HSE06+D3 run on Au₃Sb(NO₂)₄(NO₃)₁₆ (P1̄) finished: magnetization M = 0.0 μ_B/atom
r2SCAN run on TbPd₂Sn(111) surface (Fm3̄m) finished: workfunction = 4.5 eV
r2SCAN run on VPd2 (Immm) finished: bulk modulus B = 178 GPa
HSE06 run on Cs2AgBiCl6 double perovskite (Fm-3m) finished: calculated direct band gap = 3.84 eV
r2SCAN+rVV10 run on TiCuGa₂(111) surface (P4/mmm) finished: specific surface energy = 1.9 J/m2
the study of a defect (r2SCAN, against HSE06's band edges) run on wurtzite ZnS (P6₃mc), Fe substitutional on Zn finished: ΔHf of the defect at EF = E_VBM + Eg/2 in its most favorable growth limit = 0.28 eV
r2SCAN run on BaPt₂SnBi (P2₁/m) finished: cohesive energy of the solid = 4.57 eV atom⁻¹, density of states at the Fermi level = 0.448 per eV per atom
PBEsol against the same mixture relaxed again run on ordered TiGe₀.₁₂₅Si₀.₈₇₅ (P1̄), compare: mixture finished: ΔE vs. competing-phase mixture (PBEsol) = 5 meV per atom
r2SCAN run on BaAg₉Zn₂ (I4₁/amd) finished: mass density = 8.79 g cm⁻³, signed distance to the hull of all other phases (positive above) = 9 meV per atom, cohesive energy of the solid = 2.67 eV atom⁻¹, density of states at the Fermi level = 0.28 per eV per atom
r2SCAN+rVV10 run on Na₃Fe₅O₉ (C2/c) finished: average volume per atom = 12 Å3/atom [expt.: volume = 12.59 Å³/atom (diffraction)]
r2SCAN run on TlY6S4 (Cmcm), (130) surface (remark: on (130), next to Y) finished: r²SCAN barrier height ΔE‡ for dissociating adsorbed H₂ = 0.07 eV, DFT-r2SCAN energy of side-by-side H₂ dissociation products = -1.30 eV, ETS for H₂ dissociation in r2SCAN = -0.15 eV
r2SCAN+rVV10 run on WTe4O5F20 (P-1) finished: magnetization M = 0.0 μ_B/atom
r2SCAN run on W31Ru (Fm-3m), no spin finished: average volume per atom = 16 Å3/atom
r2SCAN run on Ca3Ni7B2 (R-3m), (0001) surface (remark: on (0001), next to Ca and Ni) finished: DFT-r2SCAN energy of side-by-side H₂ dissociation products = -1.72 eV
r2SCAN+rVV10 run on C₆H₁₀O₂N₂·H₂O (P1̄) finished: bulk modulus B = 14 GPa
r2SCAN run on Rh₇Ge (Fm3̄m) finished: energy cost of the most favourable interchange of two atoms of different species = 0.50 eV
HSE06 with spin-orbit coupling run on Al₂CO (R3̄m) finished: calculated Eg = 1.8 eV
r2SCAN run on YPtGa(201) surface (Pnma) finished: specific surface energy = 1.4 J/m2
r2SCAN+rVV10 run on K₂Th₂Se₅ (Cmce) finished: average volume per atom = 29 Å3/atom
the study of a defect (r2SCAN, along one configuration coordinate) run on Pb8Zr5Ti3O24 (Pm), N on O's site finished: defect Huang-Rhys factor S = 21.1, room-temperature linewidth of the acceptor emission band = 0.603 eV
r2SCAN run on Na₃Mn₂SbO₆ (C2/m) finished: energy to create one oxygen vacancy on a crystal facet = 3.06 eV
r2SCAN run on ZrTiCu (I4mm) finished: ΔEf = -0.1 eV atom⁻¹
r2SCAN run on Pd₅Ga₃(201) surface (Pbam) finished: H adsorption energy (r2SCAN) = -0.53 eV, S adsorption energy (r2SCAN) = -1.323 eV, r2SCAN adsorption energy of H relative to that of S = 0.79 eV
derived from HSE06, and from the study of self-trapping (r2SCAN, with the carrier's self-interaction removed), with any spin-orbit correction run on ordered Hf₀.₇₅Zr₀.₂₅O₂ (P1) finished: calculated energy gap, corrected for any spin-orbit coupling, minus the depth of the self-trapped electron state below the CBM = 4.41 eV